DFT results

## ordered W0.75Mo0.25O3 (space group I4mm), +2.4% axial strain in the [100] direction
PBE0 results
energy at which optical absorption first reaches 10 per micrometre: 3.153 eV
R(589 nm): 18.52 %
n at 589 nm: 2.511
n at 193 nm: 2.229
193 nm extinction coefficient: 1.620

## HgCsN3O6 (space group R3)
SCAN0 results
calculated E_g (direct): 4.590 eV

## CsMnFeCl6 (space group P312)
WC results
remark: not the ground state; doubtful: the smearing may have much effect on the result
maximum local spin moment: 4.468 μB

## SnTaTi2 (space group P4_2/mmc), +2% equibiaxial strain in (001), other strain components zero
r²SCAN+SOC results
D(E) averaged from about 0.2 eV below to about 0.2 eV above E_F: 1.571 states/eV per atom
strain energy E_s: 14.72 meV per atom
mean in-plane normal stress in the tension-positive convention: 6.054 GPa

## NbK2Br2I4 (space group I4/mmm)
PBEsol results
E_form: -1.2 eV per atom

## ZrNbW4Cr2N4 (space group I4mm), -2.4% uniaxial strain along [001]
PBEsol+DMFT results
largest long-lived d-shell local moment in the paramagnetic state: 0.100 μB
max. instantaneous d moment: 1.804 μB
mass enhancement factor: 1.050

## PbMgS2 (space group R-3m), at 1.5 GPa
r2SCAN results
unit-cell edge length a: 3.890 Å
c-axis length: 19.71 Å
crystallographic density D_x: 5.702 g/cc
mean NN distance: 2.715 Å
average of the 6 shortest interatomic distances from the Mg site: 2.640 Å

## Cd3ZnSSe3 (space group P3m1)
r2SCAN results
E_form: -0.7 eV per atom

## MgTiAg4 (space group Cmmm)
r2SCAN results
crystallographic density D_x: 8.147 g/cc
mean NN distance: 2.808 Å
unit-cell edge length a: 4.806 Å
unit-cell parameter b: 8.849 Å
c-axis length: 4.827 Å
average of the 10 shortest interatomic distances from the Ag site: 2.852 Å

## Ru2LaKO6 (space group P4/mmm)
WC results
remark: doubtful
maximum local spin moment: 0.000 μB

## Mo3Al (space group Immm)
PBEsol+DMFT results
calculated band gap E_g: 0.0 eV
observed: Mo3Al (Pm-3n): band gap = 0 eV (a metal, no gap)

## beta-acetonitrile (C2H3N) (space group Cmc21)
HSE06+D3 results
unit-cell parameter b: 5.199 Å
c-axis length: 7.742 Å
crystallographic density D_x: 1.128 g/cc
mean NN distance: 1.112 Å
observed: a = 6.187, b = 5.282, c = 7.887 Å (206 K, diffraction, on the paper's own axes)

## Li2Co5Fe (space group I4/mmm), constrained to the FeCo5Zn2 lattice
PBEsol results
D(E) averaged from about 0.2 eV below to about 0.2 eV above E_F: 1.075 states/eV per atom
near-E_F spin polarization: -68.56 %
maximum local spin moment: 2.466 μB
magnetocrystalline anisotropy energy (positive for an easy axis): -0.127 meV per atom
MAE per unit volume (positive for easy-axis anisotropy): -1.835 MJ/m³
local orbital moment on the most magnetic species: 0.047 μB

## cubic SrVO3 (space group Pm-3m)
r²SCAN+SOC results
calculated band gap E_g: 0.0 eV

## ZrCuP2 (space group P4/nmm), external pressure of 1.5 GPa
mBEEF results
cell volume per atom: 15 A^3/atom

## Al5Fe6Mn (space group Cmmm)
MGGAC results
magnetic moment: 1.2 Bohr magnetons per atom

## W3CrO12 (space group Cm)
LDA results
calculated E_g (direct): 0.989 eV

## Sr2CPNIBr (space group Pm), constrained to the Ba2CPNIBr lattice
r2SCAN results
conduction-band effective mass: 0.54 mₑ

## TiLaP2 (space group R-3m)
PBEsol results
bulk modulus B: 106 GPa

## Al2VHfN2 (space group Amm2)
v2-sregTM results
D(E) averaged from about 0.2 eV below to about 0.2 eV above E_F: 0.564 states/eV per atom

## Ni2PtMn5 (space group I4/mmm)
PET-OMat-S (machine-learned potential) results
E_form: -0.1 eV per atom

## L10 CuAu (space group P4/mmm), +0.8% axial strain in the [110] direction
rev-vdW-DF2 results
D(E) averaged from about 0.2 eV below to about 0.2 eV above E_F: 0.306 states/eV per atom
strain energy E_s: 0.306 meV per atom
σ_uniaxial (tensile > 0): 0.454 GPa

## Hf5Te6Se2 (space group C2/m)
OFR2 results
remark: doubtful: it includes the strain energy of another functional's geometry
E_form: -1.0 eV per atom

## Co2Fe3Rh2Ir (space group Fmmm)
MACE-MPA-0 (machine-learned potential) results
cell volume per atom: 13 A^3/atom

## MgZn3STe3 (space group R3m)
r2SCAN results
cell volume per atom: 27 A^3/atom

## ZnNi8 (space group I4/mmm), +1% axial strain in the [110] direction
r2SCAN results
magnetic moment: 0.5 Bohr magnetons per atom

## ZnLiNaTe2 (space group P3m1)
PBEsol results
reciprocal of the direction-averaged inverse hole effective mass: 0.360 mₑ
isotropic shear modulus μ (Hill approximation): 14.44 GPa
E_Hill: 36.89 GPa
elastic modulus C11: 56.83 GPa
elastic modulus C12: 21.96 GPa

## TiCoIrCu (space group P4222), on the lattice of TiCoIrAl
r²SCAN+rVV10 results
remark: doubtful
magnetic moment: 0.3 Bohr magnetons per atom

## IrRhNi4Al6 (space group I4mm)
PBEsol results
cell volume per atom: 12 A^3/atom

## AlNiCoSi2 (space group Pm)
HSE06 results
D(E) averaged from about 0.4 eV below to about 0.4 eV above E_F: 0.160 states/eV per atom

## TlLi2AsS4 (space group I-42m), (100) plane strained biaxially by +0.5%
PET-OMat-S (machine-learned potential) results
strain energy E_s: 0.141 meV per atom
mean in-plane normal stress in the tension-positive convention: 0.190 GPa

## Al2Te2S3 (space group C2/m), constrained to the Ga2Te2S3 lattice
HSE06+D3 results
remark: doubtful: two programs disagree under rev-vdW-DF2
conduction-band effective mass: 0.43 mₑ